Computed values

| Crystal | Space group | System | Theory | Remark | Result | measured |
|---|---|---|---|---|---|---|
| AuSn4Sb3 | Pmn21 | Li substituting for Sn (site 1 of 3), 1 in 16 | r2SCAN+SOC | - | electronic density of states near the Fermi level (within about 0.4 eV) 0.183 states/eV per atom | - |
| CaIr2B2 | Fddd | - | r²SCAN | - | electronic density of states near the Fermi level (within about 0.2 eV) 0.152 states/eV per atom | - |
| GaIn5Sb6 | C2 | - | HSE06 | - | CBM effective mass 0.02 m0 | - |
| LaFI2 | - | free-standing 2D crystal | HSEsol | - | E_vac − E_CBM 3.40 eV | - |
| FeMn2B2 | P4/mbm | S dopant on a B site, 25% S-doped | r²SCAN | - | electronic density of states near the Fermi level (within about 0.4 eV) 0.413 states/eV per atom; spin polarization near the Fermi level 8.72 %; M_tot per cell 15.63 Bohr magnetons; largest local spin magnetic moment μ_spin 3.055 Bohr magnetons | - |
| Co5B2P | Fmmm | Fe substituting for Co (4-fold site), 1 in 20 | HSE06 | doubtful: the cells may be in different spin or electronic states, so their differences needn't come from the stated change | M_tot per cell 27.46 Bohr magnetons | - |
| NiAg2O2 | R-3m | N dopant on an O site, 25% N-doped | mBEEF | - | electronic density of states near the Fermi level (within about 0.4 eV) 0.253 states/eV per atom; spin polarization near the Fermi level 60.26 %; M_tot per cell 0.697 Bohr magnetons; largest local spin magnetic moment μ_spin 0.766 Bohr magnetons | - |
| AuCu2RuLa4 | Pmm2 | - | r²SCAN | - | density ρ 7.973 g cm⁻³; average distance from each atom to its closest neighbor 2.804 angstrom; a 4.062 angstrom; unit-cell edge length b 4.688 angstrom; unit-cell edge length c 10.72 angstrom; average bond length from Cu to its 2 closest atoms 2.700 angstrom | - |
| Mg3Cd3S2Se4 | P3m1 | neutral Se interstitial, 36-atom cell, from the pure elements | HSE06 | - | formation energy E_f 1.52 eV | - |
| (110)-oriented ZnNiCoTi surface | F-43m | 4.1 Å thin film | r2SCAN+rVV10 | - | computed VBM–CBM gap 0.00 eV | - |
| (010)-oriented Au2Ca2Ba surface | Cmc2_1 | 14.6 Å thin film | r²SCAN | doubtful | electronic density of states near the Fermi level (within about 0.2 eV) 0.727 states/eV per atom | - |
| Al2In2PAs3 | Cmm2 | - | r²SCAN | - | volume 24.8 Å^3/atom | - |
| (10-10)-oriented Cu6La2P3 surface | P-62m | 18.5 Å thin film | r2SCAN+SOC | doubtful: it includes the strain energy of another functional's geometry | surface formation energy 0.93 J/m^2 | - |
| OsKOCl4 | C2/m | free-standing 2D crystal, 2-layer stack | HSE06+D3(BJ) | doubtful | net magnetization 0.07 μB/atom | - |
| NdSF | P4/nmm | - | TASK | - | net magnetization 1.00 μB/atom | - |
| ilmenite SnZnO3 | - | Cd dopant on a Sn site, 7.14% Cd-doped | GW (G₀W₀@r2SCAN) | doubtful | computed largest spacing between adjacent energy levels near the Fermi level 1.663 eV | undoped SnZnO3 (R-3): band gap = 3.7 eV (powder, optical absorption) |